crystal & space group & system & method & remark & result & lab value \\
\hline
TaTe$_{2}$ (tantalum(IV) telluride) & P$\bar{6}$m2, hexagonal & - & HSEsol & - & density of states within about 0.4 eV of the Fermi level 0.615 states/eV per atom & - \\
InSnBi & P3m1 & - & r²SCAN & - & formation energy 0.2 eV per atom & - \\
CsBaSb & P6$_{3}$/mmc, hexagonal & - & vdW-DF-C09 & - & formation energy -1.0 eV per atom & - \\
Ba$_{2}$MgCu$_{3}$Sb$_{2}$P$_{2}$ & Pm, monoclinic & (2+2) SL & LDA & - & density of states within about 0.4 eV of the Fermi level 0.233 states/eV per atom & - \\
Zr$_{8}$Co$_{2}$IrPt & P422, tetragonal & (1+1) SL & PBEsol+DMFT & - & largest lasting moment of a d shell in the paramagnet 0.244 μB; largest instantaneous moment of a d shell 1.457 μB; mass enhancement of the quasiparticles 1.082 & - \\
IrGeP & Pmn2$_{1}$, orthorhombic & - & mBJ & doubtful: the gap is so narrow that the bands may be inverted & hole mass (harmonic mean over directions) 0.183 m_e & - \\
Ir3SiGe & P2/m & 1 + 1 superlattice & r2SCAN-L & - & calculated band gap 0.0 eV & - \\
La2VWN4 & P4/mmm & 1 + 1 superlattice & HSE06 & - & volume 14 Å³ per atom & - \\
NaLiPbGeBr$_{6}$ & R3, rhombohedral & - & GAM & - & hole mass (harmonic mean over directions) 0.686 m_e & - \\
CrCoAl & I4mm & - & GGA-PBEsol & - & formation energy -0.2 eV per atom & - \\
MoNi$_{3}$ & P4/mmm, tetragonal & - & GGA-PBEsol & - & calculated band gap 0.0 eV & - \\
FeCo2Si & Fm-3m & - & LDA & - & net magnetic moment 1.2 μB per atom & saturation moment per atom 1.5 μB (L2_1 Heusler) \\
Pb$_{2}$Bi$_{2}$S$_{5}$ & - & two-dimensional (2D) nanosheet, bilayer, parallel stacking, S above subsurface S & sX-LDA & - & calculated smallest direct gap 1.024 eV & - \\
TiS$_{2}$ (titanium disulphide) & R$\bar{3}$m, rhombohedral & - & rev-vdW-DF2 & - & calculated band gap 0.0 eV & TiS2 (P-3m1): band gap 0.2 eV (approximate, degenerate semiconductor) \\
Cu3Au-type Ni$_{3}$Mn & - & - & HSE06 & - & calculated band gap 0.0 eV & band gap 0 eV (ordered fcc, metallic, no gap) \\
hcp Ta & P63/mmc & - & GGA-PBEsol & - & volume 18 Å³ per atom & Ta (P-421m): volume 18.41 Å³/atom (diffraction) \\
Fe3Pt4Ni & I4/mmm & - & r²SCAN & - & volume 14 Å³ per atom & - \\
CsKTlGaPb$_{2}$ & Pm, monoclinic & (2+2) SL & PET-OMat-S (machine-learned potential) & - & formation energy -0.1 eV per atom & - \\
Ti$_{2}$AlO & P6$_{3}$/mmc, hexagonal & - & SevenNet-0 (machine-learned potential) & - & shear modulus (Hill average) 42.28 GPa; Young's modulus (Hill average) 115.0 GPa; elastic constant C11 177.9 GPa; elastic constant C12 121.0 GPa; elastic constant C13 106.5 GPa; elastic constant C33 210.3 GPa & - \\
K6OSeS & P3m1, No. 156 & m/n superlattice, m = 1, n = 1 & mTASK & - & median energy of the optical transitions 10.21 eV & - \\
Li$_{2}$AgAuP$_{4}$ & P1, triclinic & (1+1) SL & N12 & doubtful & hole mass (harmonic mean over directions) 0.462 m_e & - \\
Mn$_{2}$Fe$_{4}$SnSi & P4/mmm, tetragonal & (1+1) SL & LDA & - & net magnetic moment 0.8 μB per atom & - \\
MnSeS & P3m1, trigonal & (1+1) SL & HSEsol & - & net magnetic moment 1.0 μB per atom & - \\
Pb4SSeTe2 & R-3m & - & PET-MAD-S 1.6 (machine-learned potential) & - & bulk modulus 45 GPa & - \\